DFT results

DFT (LDA) predicts that cubic intermetallic ScZrNi2 (Fm-3m, cubic) has a wavenumber of the lowest-lying optical phonon at the Brillouin zone centre (negative if imaginary) of 63.62 cm⁻¹.
vdW-DF2 predicts that tetragonal SnNI (P4/nmm, tetragonal) (with the lattice vectors of CeNI) has a density of states within about 0.2 eV of the Fermi energy of 0.982 states/eV per atom.
DFT (LDA) predicts that orthorhombic Al3P2As (C222, orthorhombic) has a calculated minimum direct band gap of 1.331 eV.
SCAN predicts that BAl3Sb4 (R3m) (at 1 GPa) has a density of states within about 0.2 eV of the Fermi energy of 0.031 states/eV per atom.
EV93 gives orthorhombic InAl2NP2 (Imm2, orthorhombic) a calculated band gap of 1.35 eV.
As measured, CdGa2S4 (I-4) has a band gap of 3.44 eV. DFT-HSE06 gives tetragonal cadmium thiogallate (P-42m, tetragonal) a calculated band gap of 2.85 eV.
DFT (LDA) predicts that tetradymite-type Sb2SeTe2 (applied [1-100]–[0001] shear of +6.75%) has a strain energy per atom of 8.832 meV atom⁻¹ and a shear stress τ of 1.080 GPa.
DFT-PBEsol predicts that Ca4NBiTe (Cmcm) has a transverse sound velocity vt of the polycrystalline aggregate of 2.536 km/s and a Debye temperature from elastic constants of 283.4 K.
DFT-r2SCAN predicts that RbSrSbCl6 (P312) has a conduction-band effective mass of 1.25 mₑ.
Measurements on NiTe (P63/mmc) find a volume of 18.15 Å³/atom (diffraction). DFT (LDA) predicts that rhombohedral nickel(II) telluride (R-3m, rhombohedral) has an atomic volume of 19.9 Å^3/atom.
When unstrained Ti (P63/mmc) is measured, the band gap is 0 eV (a metal, no gap). HSE03 gives hexagonal close-packed titanium (+0.5% (10-10) biaxial strain) a calculated band gap of 0.00 eV.
Experiment gives Ag2Te3Mo3O16 (C2) a band gap of 2.85 eV. SG4 gives monoclinic Ag2Te3Mo3O16 (C2, monoclinic) a calculated band gap of 1.90 eV.